Simulation summary

We ran r2SCAN+rVV10 on Fe₂(C₂O₄)(HPO₄)₂·2H₂O (P1̄, No. 2) and found that its largest atomic magnetic moment is 3.89 Bohr magnetons, its magnetization is 0.00 T and its energetic preference for ferromagnetism over the lowest-lying alternative ordering is -18 meV per magnetic atom. When VFe (Fd-3m) is calculated with DFT (r2SCAN), the largest atomic magnetic moment is 2.37 Bohr magnetons, the magnetization is 0.47 T and the modulus of the electron spin polarization P(EF) is 68 %. Experimentally, VFe (Pm-3m) has an ordered moment of 0.91 μB (for Fe, ordered alloy, average Fe moment). Experimentally, VFe (Pm-3m) has a saturation moment per atom of 0.41 μB (saturation magnetisation). When Heusler MnPd₂Sb (Fm3̄m, No. 225) is calculated with DFT (r2SCAN), the largest atomic magnetic moment is 4.27 Bohr magnetons, the magnetization is 0.78 T, the modulus of the electron spin polarization P(EF) is 9 % and the energetic preference for ferromagnetism over the lowest-lying alternative ordering is 24 meV per magnetic atom. Measurements on it find an ordered moment of 4.4 μB (for Mn, magnetic and neutron diffraction study) and a saturation moment per atom of 1.1 μB (L2_1 Heusler). We ran DFT (r2SCAN) on FeSm₂BaS₅ (I4/mcm, No. 140) (remark: 4f moments left out; the magnetic order is undecided) and found that its largest atomic magnetic moment is 3.23 Bohr magnetons, its magnetization is 0.23 T, its modulus of the electron spin polarization P(EF) is 100 % and its energetic preference for ferromagnetism over the lowest-lying alternative ordering is -2 meV per magnetic atom. When Ba₄GeO (C2/c, No. 15) is calculated with DFT (r2SCAN) (remark: the magnetic order is undecided), the largest atomic magnetic moment is 0.09 Bohr magnetons, the magnetization is 0.08 T and the modulus of the electron spin polarization P(EF) is 53 %. When Sc24CrSe23S24 (P1) is calculated with DFT (r2SCAN), the largest atomic magnetic moment is 3.16 Bohr magnetons, the magnetization is 0.00 T and the energetic preference for ferromagnetism over the lowest-lying alternative ordering is -6 meV per magnetic atom. When FeAlF5 (Immm) is calculated with r2SCAN+U, the largest atomic magnetic moment is 3.42 Bohr magnetons, the magnetization is 0.00 T and the energetic preference for ferromagnetism over the lowest-lying alternative ordering is -1 meV per magnetic atom. We ran DFT (r2SCAN) on Pt₅Fe (Cmmm, No. 65) and found that its largest atomic magnetic moment is 3.56 Bohr magnetons, its magnetization is 0.68 T, its modulus of the electron spin polarization P(EF) is 13 % and its energetic preference for ferromagnetism over the lowest-lying alternative ordering is 22 meV per magnetic atom. When CuTi₄N₂ (R3̄m, No. 166) is calculated with DFT (r2SCAN) (remark: the magnetic order is undecided), the largest atomic magnetic moment is 0.24 Bohr magnetons, the magnetization is 0.11 T, the modulus of the electron spin polarization P(EF) is 24 % and the energetic preference for ferromagnetism over the lowest-lying alternative ordering is 0.0 meV per magnetic atom. We ran DFT (r2SCAN) on Ni (Fm-3m) and found that its largest atomic magnetic moment is 0.81 Bohr magnetons, its magnetization is 0.82 T, its modulus of the electron spin polarization P(EF) is 76 % and its energetic preference for ferromagnetism over the lowest-lying alternative ordering is 92.3 meV per magnetic atom. In the lab, it shows an ordered moment of 0.6 μB (fcc, for Ni, 0 K, neutron diffraction) and a saturation magnetisation of 0.641 T (fcc, 0 K, bulk). When Fe₃MgCa₄O₈ (P4̄, No. 81) is calculated with r2SCAN+U, the largest atomic magnetic moment is 3.38 Bohr magnetons, the magnetization is 0.23 T and the energetic preference for ferromagnetism over the lowest-lying alternative ordering is -56.7 meV per magnetic atom. We ran r2SCAN+D4 on VTe₂I₂ (C2/m, No. 12) and found that its largest atomic magnetic moment is 1.75 Bohr magnetons, its magnetization is 0.00 T and its energetic preference for ferromagnetism over the lowest-lying alternative ordering is -13 meV per magnetic atom.